CaWO4 (I41/a), at 6 GPa by DFT (LDA) → calculated lowest direct bandgap 4.010 eV
Mo$_3$WS$_8$ (Imm2, orthorhombic) by PBE0 → calculated lowest direct bandgap 2.716 eV
tetragonal BaTiO$_3$, (001) biaxial strain, ε = -1% by hybrid DFT (HSE06) → calculated lowest direct bandgap 3.798 eV; vs measured: unstrained BaTiO3 (tetragonal, P4mm): smallest direct gap = 3.05 eV (single crystal, 298 K, from k^2 extrapolation, optical absorption edge)
GaAl$_2$N$_3$ (P3m1, trigonal), +1.5% (10$\bar{1}$0) biaxial strain, out-of-plane dimension fixed by GW (G₀W₀@PBE) → calculated lowest direct bandgap 4.083 eV; vs measured: GaAl2N3 (alloy, P63mc): band gap = 4.87 eV (film, optical transmittance and reflectance)
CaPbAl$_4$Te$_8$ (P422, tetragonal) by revPBE → calculated lowest direct bandgap 1.662 eV
PbSiP2 (P3m1) by PBE0@PBE → calculated lowest direct bandgap 2.192 eV
BaPdF$_4$ (I4/mcm, tetragonal) by r2SCAN0 → calculated lowest direct bandgap 4.713 eV
low quartz (SiO$_2$), -1.2% [0001] uniaxial strain by HSE06@PBE → calculated lowest direct bandgap 7.861 eV; vs measured: unstrained SiO2 (P42/mnm): optical gap = 8.75 eV (single crystal, 290 K, optical absorption threshold)
PbBr$_2$ (R$\bar{3}$m, rhombohedral) by hybrid DFT (HSE06) → calculated lowest direct bandgap 3.374 eV; vs measured: PbBr2 (Pnma): optical gap = 3.93 eV (8 K, two-photon excitation spectroscopy)
GeCO$_4$ (F$\bar{4}$3m, cubic) by LAK → calculated lowest direct bandgap 4.019 eV
WSi$_3$O$_8$ (C2, monoclinic) by DFT (r2SCAN) (remark: doubtful: a missing or small moment may come from starting with too little spin, or none) → calculated lowest direct bandgap 1.928 eV
GaAlAsSb (P3m1), -0.8% biaxial strain in the (0001) plane by HSE06@PBE → calculated lowest direct bandgap 0.803 eV